1. InGaSb2 (Cm), -1.2% biaxial strain parallel to (100): GGA-PBEsol volume 31.0 Å³/atom
2. HfZrNb2O8 (Pmm2), +1% biaxial strain parallel to (001): PW91 volume 11.3 Å³/atom
3. Pb2SnS2Te (Immm), -1.5% biaxial strain parallel to (001): GGA-PBE volume 28.3 Å³/atom
4. MnZn3 (P6_3/mmc), +2% strain applied along the [1-100] axis: CHGNet 0.3.0 (machine-learned potential) volume 14.3 Å³/atom [lab value: unstrained MnZn3 (Pm-3m): volume 14.38 Å³/atom (diffraction)]
5. PdNiIn2Sn4 (P-3m1): vdW-DF-C09 volume 23.1 Å³/atom
6. K2NiF4-type Sr2ZrO4, -0.5% strain applied along the [110] axis: rigid-ion Morse (force field) volume 15.8 Å³/atom
7. SrAl2PbO6 (P4/mmm): GGA-PBE volume 11.2 Å³/atom
8. HfSnO4 (P-4m2): GGA-PBE volume 11.7 Å³/atom
9. ScB7N8 (Imm2): PBE+D3(BJ) volume 9.5 Å³/atom
10. Zn4SSe2Te (Cm): Stillinger-Weber (force field) volume 23.5 Å³/atom
11. Co2Cu (P-3m1), -2% biaxial strain parallel to (0001): GGA-PBEsol volume 10.4 Å³/atom
12. EuAg6In6 (Immm): PBE+U volume 22.1 Å³/atom
13. Cr2MnB (Pnma): GGA-PBE volume 10.0 Å³/atom
14. TaNbCo6 (P4/mmm), +1% strain applied along the [100] axis: LDA volume 11.3 Å³/atom
15. Si4Ge3C (P-43m), -1.5% strain applied along the [111] axis: GFN1-xTB (tight binding) volume 19.3 Å³/atom
16. GdY3Ni4Sb4 (P-43m): MACE-MPA-0 (machine-learned potential) volume 21.7 Å³/atom
17. VWO5 (Amm2): LDA volume 12.2 Å³/atom
18. W2MoO9 (P4/mmm): RPBE volume 14.2 Å³/atom
19. Sn2MgO3 (Cmm2): RPBE (remark: doubtful: it relaxed to a cell whose proportions differ from the given one's by over 8%) volume 23.1 Å³/atom
20. Rh5B4 (P6_3/mmc): PET-MAD-S 1.6 (machine-learned potential) volume 10.8 Å³/atom [lab value: volume 10.72 Å³/atom (diffraction)]
21. rhombohedral LaCuO3: GGA-PBEsol volume 11.4 Å³/atom [lab value: volume 11.54 Å³/atom (diffraction)]
22. KLiNb2Se6 (R32): MACE-MPA-0 (machine-learned potential) volume 25.1 Å³/atom
23. ZrTi2GeO8 (P2), -1.5% strain applied along the [010] axis: PET-OMat-S (machine-learned potential) volume 12.2 Å³/atom
24. CoNiO2 (R-3m), -1.2% biaxial strain parallel to (11-20): SevenNet-l3i5 (machine-learned potential) (remark: doubtful: it relaxed to a cell whose proportions differ from the given one's by over 8%) volume 9.7 Å³/atom